Simulation summary

At the DFT (LDA) level, a 2D sheet of SnSSe (C2/m) (3-layer stack) shows an ionization potential (IP) of 6.24 eV.
At the DFT-PBEsol level, the germanium-I(111) surface (slab thickness 13.1 Å, H-passivated) shows an ionization potential (IP) of 4.40 eV.
According to PBE+D3(BJ), a 2D sheet of BiSbSeTe2 (C2/m) (layer number N = 1) has an ionization potential (IP) of 5.08 eV.
According to DFT-r2SCAN, the InMo3Te3(0001) surface (P63/m) (t_film = 9.2 Å) has an ionization potential (IP) of 4.64 eV.
At the HSE06@PBE level, the wurtzite aluminium nitride(10-10) surface (t_film = 13.5 Å) shows an ionization potential (IP) of 6.56 eV. When AlN (P63mc) is measured, the ionisation energy is 9.5 eV (air-exposed epitaxial film, unchanged after sputter and anneal, synchrotron ARUPS).
At the HSE06@PBE level, a sheet of MgCdCl4 (C2/m) (2 layers) shows an ionization potential (IP) of 8.84 eV.
At the DFT-HSE06 level, a 2D sheet of Ga10InAlTe10Se2 (remark: doubtful) shows an ionization potential (IP) of 5.72 eV.
According to r2SCAN+D3(BJ), a sheet of Au2SO4 (Fddd) (1 layer) has an ionization potential (IP) of 5.98 eV.
According to PBE0@PBE, a 2D sheet of BiSbTe3 (R3m) (layer number N = 1) (remark: doubtful) has an ionization potential (IP) of 5.64 eV.
According to DFT-PBEsol, the (10-10) surface of HgS (P63mc) (3.6 Å film) has an ionization potential (IP) of 5.06 eV. In experiments on HgS (phase not stated), the ionisation energy is 5.9 eV (photoelectric threshold).
According to HSEsol, the AlInAsSb(11-20) surface (R3m) (t_film = 8.7 Å) has an ionization potential (IP) of 5.37 eV.
According to DFT-PBEsol, a (001)-oriented surface of GeTe (germanium(II) telluride) (Pnma) (t_film = 8.5 Å) has an ionization potential (IP) of 4.68 eV.
At the PBE+D3(BJ) level, a (11-20)-oriented surface of MgSnN2 (magnesium tin nitride) (R3m) (t_film = 6.8 Å) shows an ionization potential (IP) of 5.05 eV.
At the DFT-HSE06 level, a (110) thin film of CaTe (calcium monotelluride) (thickness ≈ 9 Å) shows an ionization potential (IP) of 4.87 eV.
According to DFT (LDA), a 2D sheet of orthorhombic germanium(II) selenide (layer number N = 1) has an ionization potential (IP) of 4.81 eV. Experiment gives GeSe (orthorhombic (GeS-type, Pnma)) an ionisation energy of 5.47 eV (photoemission).
At the r2SCAN+D3(BJ)-ATM level, the (100) surface of tetragonal ZrOS (P4/nmm) (10.7 Å film) shows an ionization potential (IP) of 6.16 eV.
At the DFT-PBEsol level, the Ga3LiNa2S3Se3(10-10) surface (P31m) (t_film = 11.1 Å) (remark: doubtful: the cells may differ in a second way, such as a distortion that only some of them made, so their differences needn't come from the stated change) shows an ionization potential (IP) of 6.01 eV.
At the DFT-PBE level, the rhombohedral perovskite AlBiO3(11-20) surface (t_film = 5.4 Å) shows an ionization potential (IP) of 5.09 eV.
At the optB88-vdW level, a (100)-oriented surface of ZrTiO4 (zirconium titanate) (Pmn21) (t_film = 3.9 Å) shows an ionization potential (IP) of 7.79 eV.
According to rSCAN, a (110) thin film of GaSb (gallium(III) antimonide) (thickness ≈ 13 Å) has an ionization potential (IP) of 4.78 eV.
At the PBEsol+D3(BJ) level, a 2D sheet of CuI (cuprous iodide) (P3m1) (layer number N = 1) shows an ionization potential (IP) of 4.75 eV. In experiments on CuI (F-43m), the ionisation energy is 6 eV (photoemission threshold).
According to DFT-r2SCAN, a (110)-oriented surface of SiSe2 (silicon(IV) selenide) (I-42d) (t_film = 10.0 Å) has an ionization potential (IP) of 6.46 eV.
At the optB86b-vdW+U level, a (001) thin film of HfTiO4 (hafnium titanate) (thickness: approx. 7 Å, indexing: ordered cell, substitution: Te for outermost O) shows an ionization potential (IP) of 5.17 eV.
At the HSE06@PBE level, a 2D sheet of Ga2In4Se5S (remark: doubtful) shows an ionization potential (IP) of 6.34 eV.